Simulation summary

| Crystal | Space group | Case | Theory | Mean atomic volume [A^3/atom] | lab value |
|---|---|---|---|---|---|
| ordered Si0.5Ge0.5 | No. 166 | - | DFT (PBEsol) | 21 | - |
| B2 PdIn | - | - | LAK | 19 | - |
| Ni2AgSi | No. 225 | - | DFT-LDA | 12 | - |
| ZrAg2Zn | No. 225 | - | r2SCAN+rVV10 | 17 | - |
| GaP (gallium(III) phosphide) | - | (001)-plane biaxial strain: -0.8% | revTPSS | 20 | unstrained GaP (F-43m): volume = 20.24 Å³/atom (diffraction) |
| CaCl2 (calcium dichloride) | No. 225 | - | revPBE+D3 | 26 | CaCl2 (Pnnm): volume = 28.09 Å³/atom (diffraction) |
| cubic antiperovskite Sr3NBi | - | - | PET-MAD-S 1.6 (machine-learned potential) | 28 | - |
| ordered Sc0.5In0.5N | No. 123 | at p = 3 GPa | DFT-LDA | 11 | - |
| BaBi3 | No. 221 | - | r2SCAN meta-GGA | 34 | - |
| ordered Mg0.5Zn0.5Se | No. 166 | - | DFT (PBE) | 20 | - |
| K2PdCl4 (potassium palladium(II) chloride) | No. 123 | - | r2SCAN meta-GGA | 29 | volume = 28.77 Å³/atom (diffraction) |
| PtRh | No. 164 | - | DFT (PBEsol) | 14 | - |